Within SCAN+rVV10, Rh4Zn3Sn (I4/mmm) is found to have a calculated electronic band gap of 0.0 eV.
Within DFT-HSE06, Y2Fe17 (R-3m) is found to have a calculated electronic band gap of 0.0 eV.
Sr2Pt4Si3 (I-4m2) ((100) in-plane biaxial strain of -3%) was studied in r2SCAN-L, where its calculated electronic band gap equals 0.0 eV.
SrHg2Ga2 (P4/nmm) ((110) in-plane biaxial strain of -2%) was studied in DFT-r2SCAN, where its calculated electronic band gap equals 0.0 eV.
Within DFT-PBEsol, RhGe (Pnma) (+0.75% shear strain between [010] and [001]) is found to have a calculated electronic band gap of 0.0 eV. As measured, unstrained RhGe (Pnma) has a band gap of 0 eV (a metal, no gap).
CsSnBr3 (P4/mbm) ((001) in-plane biaxial strain of -1.5%) was studied in DFT-HSE06, where its calculated electronic band gap equals 1.0 eV.
Within DFT-HSE06, Pb3Hg2S3Te2 (I-4m2) is found to have a calculated electronic band gap of 1.4 eV.
Within DFT-PBEsol, ZnSbAs (P3m1) ((0001) in-plane biaxial strain of -4.5%) is found to have a calculated electronic band gap of 0.0 eV.
Within DFT-HSE06, CrPd2Ag (P4/mmm) (under an applied pressure of 16 GPa) is found to have a calculated electronic band gap of 0.0 eV.
Co6NiTa2Si2 (P3m1) was studied in mBEEF, where its calculated electronic band gap equals 0.0 eV.
Within DFT-HSE06, LiNbO3-type ZnGeO3 (R3c) (at 3 GPa) is found to have a calculated electronic band gap of 3.9 eV.
Within DFT (LDA), Sr2Pd2Ag (C2/c) is found to have a calculated electronic band gap of 0.0 eV.